Computed values

At the PBE0-1/3 level, a neutral V_Al center in Al2BiSbO8 (Cmmm, no. 65) (supercell of 24 atoms) (remark: doubtful: the run may have ended in a false, metastable or unconverged electronic or spin state) shows a theoretical maximum gap around the Fermi energy of 0.713 eV and a theoretical HOMO-LUMO energy gap ΔE_HL of 0.000 eV.

At the HISS level, the (101) La2Zr2O5Te2 surface (I4/mmm, no. 139) (12.2 Å thick layer) shows an ionisation energy of 3.7 eV.

According to r2SCAN meta-GGA, the (010) surface of CuNi3Sn2Sb (Cm) (6.0 Å film) has a theoretical VBM–CBM gap of 0.0 eV.

At the HSE06 hybrid DFT level, Li4NpO5 (I4/m, no. 87) shows a total magnetic moment per atom of 0.1 μB/atom.

At the DD-PBE0 level, an As_S center (site 1 of 5) in Cd5ZnS5Se (Cm, no. 8) (doped with 10% arsenic) (remark: doubtful: differences from other cells or methods may come from unequal k-meshes, smearings or other settings) shows a theoretical maximum gap around the Fermi energy of 1.113 eV.

According to HSE03, the (010) Y2Rh2Zn surface (Immm, no. 71) (5.8 Å thick layer) has an E_vac − E_F of 3.4 eV.

When CsBeF3 (Pnma) is measured, the volume is 18.54 Å³/atom (diffraction). According to GGA-PBEsol, CsBeF3 (P212121) has a volume per atom of 18 Å3/atom.

At the r2SCAN meta-GGA level, La4PtAu3Ge8 (Cm, no. 8) shows a heat of formation of -0.8 eV per atom.